InGaO3 (R3c), +1.6% biaxial strain in the (0001) plane, other dimensions held by DFT-r2SCAN => theoretical energy gap 2.16 eV [lab value: unstrained InGaO3 (β-Ga2O3 type, C2/m): band gap 3.3 eV (approximate)]
Pb4Sn2P2O13 (Imm2) by DFT-PBE => theoretical energy gap 0.83 eV
In2AlSb3 (I-4m2, No. 119), +0.5% (001) biaxial strain by HSE06@PBE => theoretical energy gap 0.75 eV
CaMn2As2 (P-3m1), +2% biaxial strain in the (0001) plane, other dimensions held by DFT-PBE => theoretical energy gap 0.00 eV
Nb2VRe (P2/m), +2% uniaxial strain along [010] by DFT-PBE => theoretical energy gap 0.00 eV
ZrMo2HfSi4 (Pmm2, No. 25), external pressure of 4 GPa by LAK => theoretical energy gap 0.00 eV
rutile SnO2 (P42/mnm, No. 136) by HSE06@PBE => theoretical energy gap 2.34 eV [lab value: band gap 3.6 eV (n-type)]
Cd4ZnTe5 (Imm2, No. 44), biaxially strained by -3% in the (001) plane, cell otherwise fixed by DFT-PBE => theoretical energy gap 0.81 eV [lab value: Cd0.8Zn0.2Te (alloy, F-43m): optical gap 1.57 eV (300 K, transmission cut-on energy, optical transmission)]
Sn5S3Se7 (Cm, No. 8) by DFT (LDA) => theoretical energy gap 0.37 eV
Ge3Si3N8 (Pm, No. 6) by HSE06@PBE => theoretical energy gap 4.57 eV
AlB2N3 (Imm2, No. 44), +1.5% [010]/[001] shear strain by HSE06@PBE => theoretical energy gap 4.43 eV
GePb2 (I-4m2, No. 119) by DFT-PBEsol => theoretical energy gap 0.00 eV
In2AlGaN4 (Cm, No. 8), -1% (100) biaxial strain by HSE06@PBE => theoretical energy gap 1.97 eV
Ba2YInSe5 (Cmc21, No. 36), -1% (001) biaxial strain by GLLB-SC => theoretical energy gap 2.43 eV [lab value: unstrained Ba2YInSe5 (Cmc21): band gap 2.31 eV (powder, diffuse reflectance)]
3R-MoSe2 (R3m), -2% biaxial strain in the (0001) plane by HSE06@PBE => theoretical energy gap 1.23 eV [lab value: MoSe2 (R3m): optical gap 1.54 eV (nanostructure, 1 layer, photoluminescence)]
MgZn4O5 (C2/m, No. 12), -0.5% (001) biaxial strain by r2SCAN0 => theoretical energy gap 4.43 eV [lab value: Mg0.2Zn0.8O (wurtzite, P63mc): band gap 3.58 eV (film, 300 K, UV-Vis transmittance and reflectance)]
Pb3ZrTi2O9 (Pmm2, No. 25) by DFT-HSE06 => theoretical energy gap 3.38 eV
Sr2Pt5Mg5 (Amm2) by DFT-PBEsol => theoretical energy gap 0.00 eV
B3AlN2P2 (P3m1, No. 156) by DFT-PBEsol => theoretical energy gap 0.56 eV
NaMgAs (P4/nmm, No. 129), [001] axis strained by +1.5%, remaining dimensions unchanged by LDA+SOC => theoretical energy gap 0.63 eV
Mg2SnSiO6 (R3, No. 146) by HSE03 => theoretical energy gap 5.08 eV
MnFe2Ni9 (P4/mmm, No. 123) by MS2 => theoretical energy gap 0.00 eV
Zr2NiAuIn (Cmmm) by revPBE => theoretical energy gap 0.00 eV
O3Br, 2D sheet by HSE06@PBE => theoretical energy gap 2.58 eV
SrAl2ZrO6 (R32), at 8 GPa by HSE06@PBE => theoretical energy gap 5.58 eV
t-ZrO2, -3.6% (110) biaxial strain by GW (G0W0 from PBE) => theoretical energy gap 5.18 eV [lab value: unstrained ZrO2 (tetragonal, P42/nmc): band gap 5.8 eV]
SiGe (R3m, No. 160), +1% (0001) biaxial strain by PBE0 (remark: doubtful: the k-points may have missed a band edge, or a crossing of bands) => theoretical energy gap 1.63 eV [lab value: Si0.5Ge0.5 (alloy, amorphous): optical gap 1.45 eV (film, hydrogenated a-Si,Ge:H, about 50 at.% Ge, glow discharge, Tauc plot)]
MgCoO2 (Pmn21, No. 31) by DFT-PBEsol (remark: doubtful: the gap is so narrow that the bands may be crossed or inverted) => theoretical energy gap 0.05 eV
Mo2SSe2Te (P3m1), +1% biaxial strain in the (0001) plane by PBE0@PBE => theoretical energy gap 1.58 eV
SnSiO4 (Fmmm, No. 69), external pressure of 6 GPa by DFT-r2SCAN => theoretical energy gap 3.30 eV
RbKHo2S4 (C2/m) by DFT-HSE06 => theoretical energy gap 3.26 eV
CuS2 (Pnnm, No. 58) by DFT (LDA) => theoretical energy gap 0.00 eV [lab value: CuS2 (Pa-3): band gap 0 eV (a metal, no gap)]